DFT results

Formula, Space group, Case, expt., Functional, Atomic volume [Å³ per atom]
chalcopyrite MgN2Si, I-42d, uniaxial strain ∥ [001]: -0.8%, -, DFT-r2SCAN, 10.5
Ge4Se2SnTe3, I4mm, -, -, DFT-PBE, 27.7
CaNi2Si2, I4/mmm, -, -, SCAN, 15.0
Mn3Ni2PtSb3, P3m1, under biaxial strain of -3% in the (0001) plane, -, DFT-PBEsol, 16.9
Co2Pd2RuSi5, P4mm, -, -, PET-OMat-S (machine-learned potential), 12.5
Al2AsP, R-3m, -, -, GFN1-xTB (tight binding), 16.8
MoNbSe2Te2, P-6m2, at 1.5 GPa, -, PBE+D3(BJ), 21.7
Al3PAsSb, Cm, +3% biaxial strain in the (001) plane, -, DFT-PBE, 25.6
Co3Fe2Pt, Cmmm, -, -, DFT-PBE, 12.2
AlCCrHf, P63mc, -, -, DFT-PBE, 13.8
mitrofanovite Pt3Te4, R-3m, under biaxial strain of +3% in the (0001) plane, unstrained Pt3Te4 (R-3m): volume = 23.21 Å³/atom (diffraction), r²SCAN+rVV10, 24.4
AuLiSnZn, F-43m, at 3 GPa, -, DFT (LDA), 16.1
NiAs-type SbTi, -, uniaxial strain ∥ [0001]: +3%, unstrained SbTi (P63/mmc): volume = 22.91 Å³/atom (diffraction), DFT (LDA), 21.1
L12 AuCu3, Pm-3m, at 4 GPa, AuCu3 (Pm-3m) at ambient pressure: volume = 13.08 Å³/atom (diffraction), DFT-PBE, 13.2
AgLa2Sb4Zn, P-4m2, under biaxial strain of -3% in the (001) plane, -, PET-OMAD-S (machine-learned potential), 24.6
BiPbScTe4, I-4m2, -, -, DFT-r2SCAN, 34.8